Simulation summary

Compound; Space group; System; Functional; Remark; Result; expt.
HfPbS₃; No. 161; biaxial ε∥ = -0.8%, (0001) plane; GGA-PBEsol; -; electron effective mass m* 0.37 m0; -
RuCoCaGe₂; No. 5; -; r2SCAN meta-GGA; -; volume 17 Å3/atom; -
CoCu₂Ba₂O₂Se₂; No. 139; -; AM05; -; "electronic density of states near the Fermi level (within about 0.2 eV) 0.421 states/eV per atom; spin polarization near the Fermi level -57.53 %; largest single-site spin moment (m_max) 1.802 μB"; -
Al₂Ga₂AgCu₃Te₈; No. 5; -; HSE06 hybrid DFT; -; "distance from tellurium to the closest atom in its first coordination shell 2.577 angstrom; maximum first-shell bond length around tellurium 2.744 angstrom"; -
NbMoO5; P4/n; on the lattice of VMoO5; r2SCAN meta-GGA; -; "mean nearest-neighbour (NN) spacing 1.786 angstrom; average first-shell bond length around the Nb site 1.774 angstrom"; -
Pb₅Ba₃O₈; No. 107; -; GGA-PBEsol; doubtful; harmonic mean of the directional hole effective masses 1.927 m0; -
SrCaBi4O8; Cm; -; rev-vdW-DF2; -; volume 18 Å3/atom; -
ScOF (scandium oxyfluoride); No. 166; -; HSE06 hybrid DFT; -; volume 11 Å3/atom; ScOF (P21/c): volume 11.46 Å³/atom (diffraction)
Pb3CdS2Se2; R3m; -2.25% biaxial strain in the (11-20) plane, other dimensions held; GGA-PBEsol; doubtful: the gap is so narrow that the bands may be inverted; harmonic mean of the directional hole effective masses 0.227 m0; -
GaLaN₂; No. 152; -3.6% axial strain in the [0001] direction; TASK; -; electron effective mass m* 1.12 m0; -
NbGeC₂; No. 156; -; TPSS; -; calculated band gap 0.0 eV; -
ordered AlAs₀.₇₅Sb₀.₂₅; No. 115; -; PET-OMAD-S (machine-learned potential); without LO-TO splitting; maximum zone-center phonon frequency (no LO-TO splitting) 368 cm⁻¹; -
Y₂Ge₂O₇ (yttrium pyrogermanate); No. 15; -; DFT-LDA; -; calculated band gap 3.9 eV; -
Fe5Ge; P-3m1; -; PET-OMat-S (machine-learned potential); without LO-TO splitting; maximum zone-center phonon frequency (no LO-TO splitting) 280 cm⁻¹; -
Ga₂AuPSe₂; No. 119; using the AgGa₂PSe₂ cell parameters; HSE06 hybrid DFT; -; calculated band gap 0.6 eV; -
SrAsH; R3m; -; HSE06 hybrid DFT; -; "unit cell dimension a 4.770 angstrom; unit-cell parameter c 10.21 angstrom; volumetric mass density 4.048 g cm⁻³; mean nearest-neighbour (NN) spacing 1.949 angstrom; distance from arsenic to the closest atom in its first coordination shell 1.544 angstrom; maximum first-shell bond length around arsenic 1.544 angstrom"; -